Computed values

GFN1-xTB (tight binding) predicts that As replacing S (site 1 of 4) in ordered W₀.₇₅Mo₀.₂₅S₂ in Pmm2 (on 1 of 16 sublattice sites) has a calculated widest band gap in the vicinity of the Fermi level of 0.975 eV and a calculated E_gap (HOMO-LUMO) of 0.000 eV. As measured, W0.75Mo0.25S2 (alloy, P63/mmc) has a band gap of 2.27 eV (1 layer, 300 K, scanning tunnelling spectroscopy).

r²SCAN gives Cr₅Te₈ in P3̄m1 a density of states N(E) averaged over approximately EF ± 0.4 eV of 0.341 states/eV per atom, a spin polarization near EF of 58.92 % and a largest atomic spin magnetic moment of 3.417 μ_B.

GGA-PBE gives CaGe₂O₆Sn₃ in Cm a formation enthalpy of -1.5 eV/atom.

r²SCAN predicts that the (100) face of epsilon-Cu₃Sn in Pmmn (4.3 Å slab) has a WF of 4.6 eV.

PBEsol+D3(BJ) gives ordered Si₀.₂₅Ge₀.₇₅O₂ in P2 (remark: doubtful: it includes the strain energy of another functional's geometry) a formation enthalpy of -2.1 eV/atom.

GGA-PBEsol gives the (110) face of COZr₂ in P4/mmm (6.9 Å slab) a ⟨dNN⟩ of 2.240 Å, a geometric slab thickness excluding atomic radii of 4.913 Å and a minimum interatomic distance of 2.158 Å.

PET-OMat-S+D3(BJ) (machine-learned potential) predicts that the (101̄0) face of hexagonal SZn (13.3 Å slab) has a surface energy of 0.6 J/m².

r²SCAN gives the (010) face of ordered Cd₀.₄Hg₀.₆Se₀.₄Te₀.₆ in Cm (4.6 Å slab) an ionization potential of 5.5 eV.